Simulation summary

Calculations on the (001) surface of rock-salt PbSe (Fm-3m) (12.5 Å film) with rSCAN yield a computed min. direct gap of 1.320 eV. Experiment gives bulk PbSe (rocksalt, Fm-3m) a smallest direct gap of 0.29 eV (300 K, direct).
With PBE+D4, we obtain for rhombohedral Al5P2As3(11-20) surface (R3m) (6.0 Å film) a computed min. direct gap of 0.363 eV.
With PBEsol0, we obtain for rhombohedral Cs3RbBr2I2(10-10) surface (R-3m) (7.4 Å film) a computed min. direct gap of 4.431 eV.
With PBE, we obtain for cubic SnS2(001) surface (Fd-3m) (10.3 Å film) a computed min. direct gap of 0.934 eV. When bulk SnS2 (P-3m1) is measured, the smallest direct gap is 2.88 eV (optical measurement).
Calculations on cubic Mg2OsH6(111) surface (Fm-3m) (11.5 Å film) with HSE06@PBE yield a computed min. direct gap of 4.561 eV.
With PBEsol, we obtain for trigonal SnSi2Ge3(11-20) surface (P3m1) (6.1 Å film, hydrogen-capped) a computed min. direct gap of 1.400 eV.
Calculations on hexagonal SnGe(10-10) surface (P6_3mc) (11.2 Å film, hydrogen-capped) with PBEsol yield a computed min. direct gap of 0.416 eV.
With HSEsol, we obtain for beta-Sn3N4 a computed min. direct gap of 1.297 eV. Experiment gives Sn3N4 (γ, spinel, Fd-3m) a band gap of 1.55 eV.